DFT results

With SCAN, we obtain for RhAs3 (Im-3) an average volume per atom of 19 Å³/atom. As measured, it has a volume of 18.86 Å³/atom (diffraction).
With rev-vdW-DF2, we obtain for K2AgIn3Se6 (C2/c) an average volume per atom of 30 Å³/atom. In experiments on K2AgIn3Se6 (C2/c), the volume is 29.69 Å³/atom (293 K, diffraction).
With LAK, we obtain for yttrium tetraboride (P4/mbm, tetragonal) an average volume per atom of 10 Å³/atom. When YB4 (P4/mbm) is measured, the volume is 10.16 Å³/atom (diffraction).
With r2SCAN0, we obtain for ZrCl3 (P63/mcm) an average volume per atom of 29 Å³/atom. In the lab, ZrCl3 (C2/m) shows a volume of 40.84 Å³/atom (diffraction).
Calculations on rock salt potassium hydride with PBEsol yield an average volume per atom of 22 Å³/atom. Measurements on KH (Fm-3m) find a volume of 23.15 Å³/atom (diffraction).
With SCAN, we obtain for thorium disilicide (P6/mmm, hexagonal) an average volume per atom of 20 Å³/atom. Experimentally, ThSi2 (P6/mmm) has a volume of 20.38 Å³/atom (diffraction).
With MS2, we obtain for thorium monosulphide (Fm3̄m, cubic) an average volume per atom of 23 Å³/atom. As measured, ThS (Fm-3m) has a volume of 22.80 Å³/atom (diffraction).
Calculations on orthorhombic LaInO3 (Pnma) with BEEF-vdW yield an average volume per atom of 15 Å³/atom. In the lab, LaInO3 (Pnma) shows a volume of 13.97 Å³/atom (295 K, diffraction).